DFT results

NaLaRuH6 (F-43m) | r2SCAN meta-GGA | E$_f$: -0.60 eV atom⁻¹
EuPtBi (Pnma) | GGA-PBE | average volume per atom: 25.4 Å3/atom
ReO$_3$ (#136) | GGA-PBE | magnetic moment per atom: 0.00 μB/atom
OsCrSr$_2$O$_6$ (#127) | r2SCAN+U | average volume per atom: 11.9 Å3/atom
MgKRb$_2$Cl$_5$ (#123) | r2SCAN+rVV10 | E$_f$: -2.28 eV atom⁻¹
LiRu2B2 (I4/mmm) | r2SCAN meta-GGA | magnetic moment per atom: 0.09 μB/atom
RbFe2F6 (I41) | r2SCAN meta-GGA | average volume per atom: 15.5 Å3/atom [experiment: RbFe2F6 (Pnma): volume = 14.78 Å³/atom (296 K, diffraction)]
W$_2$Ti$_3$O$_{11}$Cl$_2$ (#1) | r2SCAN+rVV10 | average volume per atom: 14.3 Å3/atom
W$_3$TaB$_4$ (#6) | r2SCAN meta-GGA | magnetic moment per atom: 0.00 μB/atom
MnCoF$_4$ (#109) | r2SCAN+U | computed band-gap energy: 3.41 eV
CaH$_3$N (#14) | r2SCAN meta-GGA | E$_f$: -0.64 eV atom⁻¹
Mg6SiSb2Te (P21) | GGA-PBE | mass density: 3.18 g/cm^3 | decomposition energy (negative if stable): 40 meV/atom | cohesive energy per atom: 2.51 eV atom⁻¹
Cr$_2$CuS$_4$ (#10) | GGA-PBE | average volume per atom: 18.1 Å3/atom [experiment: Cr2CuS4 (Fd-3m): volume = 16.86 Å³/atom (diffraction)]
Co$_3$LuB$_2$ (#191) | PBEsol, quasi-harmonic to first order | PBEsol coefficient of linear thermal expansion (CLTE) at 300 K, averaged over the three axes: 7.5 ppm/°C | average linear thermal expansion coefficient from 300 to 1000 K calculated with PBEsol: 8.9 ppm/°C | average Grüneisen parameter at 300 K (PBEsol): 1.54 | α$_V$ B$_T$ (300 K, PBEsol): 5.19 MPa/K | PBEsol linear CTE along a at 300 K: 5.9 ppm/°C | axial thermal expansivity in the b direction at 300 K from DFT-PBEsol: 5.9 ppm/°C
A15 AlV$_3$, non-spin-polarized | r2SCAN meta-GGA | mass density: 5.46 g/cm^3 | cohesive energy per atom: 4.56 eV atom⁻¹ | density of states at the Fermi level: 2.10 per eV per atom
MnCoF$_6$ (#148) | r2SCAN meta-GGA | magnetic moment per atom: 0.00 μB/atom
LuTl$_2$NaF$_6$ (#87) | HSE06 hybrid DFT | magnetic moment per atom: 0.00 μB/atom
Co3Pt (P63/mmc) | r2SCAN meta-GGA | highest magnetic moment on any atom: 2.09 μB | μ_0M_s: 1.47 T | magnitude of the spin polarisation of the Fermi-level density of states: 58 % | energy by which FM order is favored over the best competing order: 148 meV per magnetic atom [experiment: Co3Pt (phase not stated): saturation magnetisation = 1.382 T (chemically ordered)]
Na4PdS3 (Immm) | optB86b-vdW | magnetic moment per atom: 0.00 μB/atom
Cu$_3$AsSe$_3$ (#148) | r2SCANh | computed direct gap E$_g$^dir: 1.24 eV | mass density: 5.84 g/cm^3 [experiment: Cu3AsSe3 (mgriite): density = 4.93 g/cm³]
Hg$_3$OCl (#199) | r2SCAN+rVV10 | E$_f$: -0.34 eV atom⁻¹
NiMnAs (#186) | r2SCAN meta-GGA | highest magnetic moment on any atom: 3.91 μB | μ_0M_s: 1.13 T | magnitude of the spin polarisation of the Fermi-level density of states: 57 % | energy by which FM order is favored over the best competing order: 67 meV per magnetic atom
PbI$_2$ (#227) | HSE06 hybrid DFT | computed band-gap energy: 3.37 eV [experiment: PbI2 (hexagonal, P-3m1): band gap = 2.3 eV (300 K, direct)]
Y4CdSi3O13 (P63) | r2SCAN meta-GGA | average volume per atom: 12.2 Å3/atom